Computed values

ordered Mg<sub>0.2</sub>Zn<sub>0.8</sub>Se (R3m, #160) by LAK → hole mass (harmonic mean over directions) 0.402 m_e
ordered PbSe<sub>0.2</sub>Te<sub>0.8</sub> (I4/mmm, #139) by r²SCAN → calculated smallest direct gap 0.803 eV
ordered WSe<sub>0.5</sub>Te<sub>1.5</sub> (P-3m1, #164) by rev-vdW-DF2 → hole mass (harmonic mean over directions) 0.672 m_e, energy relative to the P3m1 order with 7% unlike pairs 1.015 meV/atom
HfSi (Cmmm, #65) by SCAN → density of states within about 0.2 eV of the Fermi level 0.381 states/eV per atom
Sn<sub>2</sub>CGe (Pmm2, #25) by PBEsol (remark: doubtful) → density of states within about 0.2 eV of the Fermi level 0.316 states/eV per atom, mean Fermi velocity 7.179 10⁵ m/s
VNbC<sub>2</sub> (P-6m2, #187) by PBEsol → volume 10.2 Å³/atom
MgHgZnTe<sub>3</sub> (P3m1, #156), 33% unlike-species pairs, P3m1 ordering by SevenNet-0 (machine-learned potential) → volume 33.5 Å³/atom
Sc<sub>3</sub>Ta<sub>3</sub>Cd<sub>2</sub> (P-4m2, #115) by PBE → lattice constant a 4.361 Å, lattice constant c 8.497 Å, density 9.274 g/cm³, mean distance to the nearest neighbour 2.990 Å, shortest distance from Ta to its first shell of neighbours 2.939 Å, longest distance from Ta to its first shell of neighbours 3.153 Å
V<sub>4</sub>Zn<sub>5</sub> (I4/mmm, #139) by r²SCAN → density of states within about 0.2 eV of the Fermi level 0.657 states/eV per atom
Ba2FeNbO6 (P4/mmm), +1.5% biaxial strain in the (001) plane, other dimensions held by PBEsol → density of states within about 0.2 eV of the Fermi level 0.258 states/eV per atom, spin polarisation near the Fermi level -44.01 %, largest spin moment on one atom 3.501 μB, energy relative to the unstrained cell 5.875 meV/atom, mean in-plane stress, positive in tension 5.109 GPa
SrGeMoO6 (P312), -0.75% biaxial strain in the (11-20) plane by PET-OMAD-S+D3(BJ) (machine-learned potential) → volume 12.9 Å³/atom
C5Si3 (P3m1), at 2 GPa by GFN1-xTB (tight binding) → volume 9.8 Å³/atom
rock-salt YSb (Fm-3m), on the lattice of YBi by r²SCAN → density of states within about 0.2 eV of the Fermi level 0.102 states/eV per atom
Ru<sub>2</sub>CoCu (Pmmm, #47), (001) biaxial strain, ε = -3% by PBE (remark: doubtful) → density of states within about 0.2 eV of the Fermi level 1.376 states/eV per atom, mean Fermi velocity 2.994 10⁵ m/s
TaSi<sub>3</sub>C<sub>2</sub>Ge<sub>2</sub> (Pm, #6) by PET-OMat-S (machine-learned potential) → volume 14.6 Å³/atom
Al<sub>4</sub>Te<sub>2</sub>SeS, nanosheet by PBE (remark: doubtful) → ionization potential 5.14 eV
ScLaSi<sub>2</sub>O<sub>7</sub> (C2, #5) by PBEsol → formation energy -3.27 eV/atom
ZrGeTe (P4/nmm) by LDA → volume 21.0 Å³/atom [experiment: volume = 21.42 Å³/atom (diffraction)]
InS, nanosheet, in-plane uniaxial ε = +0.8%, ⊥ shortest lattice translation by HSE06 → ionization potential 6.87 eV
InGaAlN<sub>3</sub> (Cc, #9) by PBEsol+D3(BJ) (remark: doubtful: it includes the strain energy of another functional's geometry) → formation energy -0.69 eV/atom
Sb<sub>2</sub>SeTe<sub>2</sub>, nanosheet, in-plane ε<sub>xx</sub> = ε<sub>yy</sub> = +3% by PBEsol (remark: doubtful) → ionization potential 5.12 eV
FePt<sub>2</sub>Li (P4/mmm, #123) by PBE (remark: not the ground state) → density of states within about 0.2 eV of the Fermi level 0.729 states/eV per atom, mean Fermi velocity 3.666 10⁵ m/s, spin polarisation near the Fermi level -53.27 %, largest spin moment on one atom 3.072 μB
WMo<sub>3</sub>S<sub>4</sub>Se<sub>4</sub> (P3m1, #156), +3% uniaxial strain parallel to [11-20] by PBE+D3(BJ) → mean transverse strain -0.562 %
T′-La2PdO4 (I4/mmm) by PET-OMat-S (machine-learned potential) → volume 15.0 Å³/atom [experiment: volume = 14.82 Å³/atom (diffraction)]